SevenNet-l3i5 (machine-learned potential) run on CoP4 (cobalt phosphide) (Immm), at a pressure of 12 GPa (remark: doubtful: it relaxed to a cell whose proportions differ from the given one's by over 8%) finished: volume per atom = 12.3 Å³/atom
DFT (PBE) run on Sn3As4 (tin arsenide) (P63/m) finished: volume per atom = 33.7 Å³/atom
DFT (PBE) run on LiScF4 (lithium scandium fluoride) (R-3m) finished: volume per atom = 11.5 Å³/atom
DFT (PBEsol) run on NdYLu2O6 (neodymium yttrium lutetium oxide) (R32) finished: volume per atom = 13.7 Å³/atom
SevenNet-l3i5 (machine-learned potential) run on Pb2TiSnO6 (lead titanium tin oxide) (I4mm) finished: volume per atom = 13.5 Å³/atom
DFT (PBEsol) run on InGaTe2 (I222) finished: volume per atom = 28.4 Å³/atom
PW91 run on LaScO3 (R-3c) finished: volume per atom = 13.5 Å³/atom; vs experimental value: LaScO3 (Pnma): volume 13.31 Å³/atom (diffraction)
SevenNet-0 (machine-learned potential) run on RuCo3Si8 (ruthenium cobalt silicide) (R-3m), at a pressure of 7.5 GPa finished: volume per atom = 12.9 Å³/atom